Computed values

formula; symmetry; case; lab value; functional; remark; result
ordered AlP0.5Sb0.5; R3m; uniaxial strain ε = +2.25% along [0001]; -; GGA-PBEsol; -; calculated smallest direct gap 0.477 eV
BaSrZn2Sn2; P-3m1; -; -; HSE12; -; lowest optical phonon at the zone centre (negative if imaginary) 60.51 cm⁻¹
CdZn4S2Te3; R3m; -; -; r2SCAN+SOC; -; hole mass (harmonic mean over directions) 0.232 m_e
Ca3AgGa2; P4/mmm; -; -; HSE06; without LO-TO splitting; top optical phonon 192 cm-1
LiCaBi; P63mc; -; -; PET-OMAD-S+D3(BJ) (machine-learned potential); -; volume 29.7 Å³/atom
RbGaGe; P63/mmc; -; -; HSE06; -; "density 4.123 g/cm³; mean distance to the nearest neighbour 2.912 Å; lattice constant a 4.262 Å; lattice constant c 11.67 Å; mean distance from the Rb site to its 12 nearest neighbours 3.816 Å"
Ge4Sn2S4TeSe; Cm; -; -; PET-MAD-S 1.6 (machine-learned potential); doubtful: it relaxed to a cell whose proportions differ from the given one's by over 8%; volume 24.6 Å³/atom
MgRhCuGa; F-43m; on the lattice of MgRhPdGa; -; r²SCAN; -; "mean distance to the nearest neighbour 2.649 Å; mean distance from the Cu site to its 8 nearest neighbours 2.649 Å"
Y2ZnAl; P4/mmm; -; -; GGA-PBEsol; without LO-TO splitting; top optical phonon 238 cm-1
LaAl2Ge2; P-3m1; -; band gap 0 eV (a metal, no gap); PBEsol+SOC; -; calculated band gap 0.00 eV
Y2PdCdAl4; Amm2; -; -; OFR2; doubtful: it includes the strain energy of another functional's geometry; energy of formation -0.56 eV/atom
Ga3AsBi2; P3m1; -; -; GGA-PBEsol; -; calculated band gap 0.00 eV
Cd2AlNO2; Cmc21; -; -; SevenNet-l3i5 (machine-learned potential); -; energy of formation -1.23 eV/atom
Al3PAsSb; C222; uniaxial strain ε = -2% along [010]; -; HSE06; -; calculated band gap 1.58 eV
Hf2GeN4; I-42d; +2.4% strain along [001], no Poisson relaxation; -; GGA-PBEsol; -; static permittivity 30.6
ordered MgS0.2Se0.8; Immm; at p = 2 GPa; -; DD-RSH-CAM; -; calculated band gap 3.12 eV
Y2Zn; I4/mcm; -; -; r2SCAN+rVV10+SOC; -; density of states within about 0.2 eV of the Fermi level 1.492 states/eV per atom
RbCsMgBrCl3; I4mm; +1% biaxial strain parallel to (001); -; GGA-PBEsol; -; "energy relative to the unstrained cell 0.742 meV/atom; mean in-plane stress, positive in tension 0.442 GPa"
wurtzite-derived Mg2PN3; -; uniaxial strain ε = -1% along [001]; unstrained Mg2PN3 (Cmc21): volume 10.87 Å³/atom (diffraction); MACE-MPA-0 (machine-learned potential); -; volume 11.0 Å³/atom
AgAlSiTe4; I-4; -; -; PBEsol+D3(BJ); doubtful: it includes the strain energy of another functional's geometry; energy of formation -0.09 eV/atom
Nb5Cr; Cmmm; -; -; HISS; -; calculated band gap 0.00 eV
CoSi; Immm; +1.12% shear deformation between [010] and [001]; -; r2SCAN+rVV10; -; "density of states within about 0.2 eV of the Fermi level 0.518 states/eV per atom; mean Fermi velocity 3.055 10⁵ m/s; energy relative to the unstrained cell 0.653 meV/atom; shear stress 1.639 GPa"
Mg2Zn3S5; I-4m2; -; -; WC; -; volume 20.6 Å³/atom
BaMg3Te4; P63/mmc; -; -; SevenNet-0 (machine-learned potential); -; bulk modulus 42 GPa
Ga4Al2N4SbP; Cm; -; -; r²SCAN; -; volume 14.6 Å³/atom
Ti3Mo3Ge2Si; P-62m; -; -; LDA; -; volume 14.7 Å³/atom
Zr6Al3CN2; C2/m; -; -; GGA-PBEsol; -; "density of states within about 0.4 eV of the Fermi level 0.377 states/eV per atom; shear modulus (Hill average) 82.81 GPa; Young's modulus (Hill average) 207.5 GPa; Poisson's ratio (Hill average) 0.253; longitudinal speed of sound in a polycrystal 6.651 km/s; transverse speed of sound in a polycrystal 3.824 km/s"
YC6; R-3m; -; -; r²SCAN; -; energy of formation -0.13 eV/atom
LaAg; Pm-3m; cell parameters taken from LaIn; -; WC; -; "density of states within about 0.2 eV of the Fermi level 1.141 states/eV per atom; mean Fermi velocity 4.180 10⁵ m/s"
MgMnCo2; P4/mmm; -2.25% biaxial strain parallel to (001); -; r2SCAN+SOC; -; net moment 1.00 μB/atom
Hf8Fe3Ni; P422; -; -; HSE06; -; density of states within about 0.4 eV of the Fermi level 0.586 states/eV per atom
YRuGeSi2; Fmm2; -; -; r2SCAN+SOC; -; volume 17.6 Å³/atom